According to DFT-r2SCAN, an Ag1 Hf2(107) slab in I4/mmm has a specific surface energy of 1.81 J/m².
According to DD-r²SCANH with spin-orbit coupling, Ag1 Ga1 Te3 Zn1 in I-42d has a calculated band gap of 1.27 eV.
According to r²SCANh, Ni3 Sb4 Zr3 in I-43d has an E_f of -0.78 eV atom⁻¹.
At the DFT-r2SCAN level, a dilute Sb impurity in N2 Ti5 in C2/c shows a Sb solution enthalpy of 1.50 eV, a solution energy of Sb at the solubility limit of 3.27 eV and a lattice volume change per dissolved antimony atom of 4.2 Å3.
At the DFT-r2SCAN level, Ge2 Sc5 in C2/c shows an E_f of -0.64 eV atom⁻¹.
At the r²SCAN+rVV10 level, K2BaBr6 in P-1 shows a B0 of 18 GPa.
At the DFT-r2SCAN level, scheelite-type NaCeMo2O8 in I-4 shows a minimum anti-site pair energy of 0.38 eV.
At the r²SCAN+rVV10, against HSE06's band edges level, Ru_Te in In2 Se4 Te1 in I4/m shows a donor ionisation energy (EC − ED) of 1.65 eV, an acceptor ionisation energy (EA − EV) of 1.37 eV and a depth of the deepest CTL from the closest band edge of 0.68 eV.
According to DFT-r2SCAN, interstitial S in monoclinic Nb6C5 in C2/m has an E_bind (single S interstitial) of -0.67 eV, a change in cell volume induced by one extra sulfur atom of 13.0 Å3 and a ΔM_tot of the cell on adding one S atom of 0.00 μB.
At the DFT-r2SCAN level, Ti2AsTe2 in R-3m shows a calculated band gap of 0.00 eV.
At the a fit to the RPA's screening (on r²SCAN's bands) level, Ge1 In2 N4 Zn1 in I-42m shows an inverse screening radius of 1.36 Å⁻¹.
At the r²SCAN+U level, Li2 O9 Si2 V2 in Pbcn shows a rigidity modulus of 64 GPa and a Young's modulus E of 161 GPa.
According to DFT-r2SCAN, a Dy1 O3 Rh1(100) slab in Pnma has a specific surface energy of 1.87 J/m².
At the DFT-r2SCAN level, Bi3 O7 Te1 in C222_1 shows an average volume per atom of 15.3 A^3/atom.
According to DFT-r2SCAN, a B2 Ni1 W2(121) slab in Immm (no spin) has a work function φ of 4.63 eV.
At the DFT-r2SCAN level, the (110) surface of PbPtSe in P213 shows a specific surface energy of 0.77 J/m².
According to DFT-r2SCAN, the (001) surface of Tb4Co2C3 in P2/m has a specific surface energy of 1.02 J/m².
At the DFT-r2SCAN level, Ba2 Hf1 O4 in I4/mmm shows a crystal elongation from the Wulff construction of 1, a flatness of the Wulff construction of 1.6, a Wulff area fraction of the main facet family of 44 %, a mean surface energy of the equilibrium morphology of 0.854 J/m², a formation energy E_f of 5 nm NPs of -3.298 eV atom⁻¹ and a sphericity of the Wulff shape of 0.86.
According to DFT-HSE06, YVO4 in I41/amd has a net spin moment of 0.00 μB per atom.
At the r²SCAN+U level, Ca_i in La9 Ni5 O19 in Fmm2 (remark: may include the filling of a band) shows an E_bind (single Ca interstitial) of 5.66 eV and a single-Ca insertion potential of 2.83 V.
According to r²SCAN+rVV10, Ge1 In1 Se1 in R-3m has an interlayer sliding barrier of 1.58 meV/Å^2 and an energy barrier for interlayer sliding at the more resistant gap if two exist of 1.58 meV/Å^2.
At the r²SCAN+rVV10 level, Au4 K2 Sr1 in R-3m shows a B0 of 15 GPa.
At the G0W0 with spin-orbit coupling level, orthorhombic ZnAs shows a calculated band gap of 0.88 eV. When it is measured, the band gap is 0.9 eV (diffuse reflectance).
According to DFT-r2SCAN, Gd2RuGa4Sn2 in I4/mmm has a net spin moment of 0.00 μB per atom.
According to DFT-r2SCAN, Ca2 Hf3 O8 in C2/m has an ε_elec from r2SCAN of 3.60.
At the DFT-r2SCAN level, C1 Cu1 N1 Se1 in R3m shows a rigidity modulus of 14 GPa and a Young's modulus E of 38 GPa.
According to DFT-HSE06, karrooite (MgTi2O5) in Cmcm has a B (HSE06) of 182 GPa, a shear modulus (HSE06) of 82 GPa and a Young's modulus E from the HSE06 hybrid functional of 213 GPa. Measurements on MgTi2O5 (Cmcm) find a bulk modulus of 165 GPa (karrooite, pseudobrookite type, ordered cations, isothermal, K' fixed at 4, high-pressure X-ray diffraction) and a Young's modulus of 241 GPa (polycrystal).
At the DFT-r2SCAN level, Ag2 Ge1 Hg1 Te4 in I-4 shows a B0 of 43 GPa.
At the DFT-PBEsol level, Ta5Ga3 in I4/mcm shows an average volume per atom of 16.3 A^3/atom.
At the DFT-HSE06 level, Tl2AsF5 in Cm shows a calculated band gap of 4.69 eV.
According to DFT-HSE06, Be15 Ge16 In1 P32 in P-4 has an average volume per atom of 17.7 A^3/atom.
At the DFT-r2SCAN level, epsilon-Cu3Sn in Cmcm shows a density of 9.15 g/cm³, an energy above the lowest-energy combination of other phases of 31 meV/atom, a cohesive energy of 3.71 eV atom⁻¹ and a D(EF) of 0.26 per eV per atom. As measured, Cu3Sn (orthorhombic Cu3Ti type, Pmmn) has a density of 8.9 g/cm³.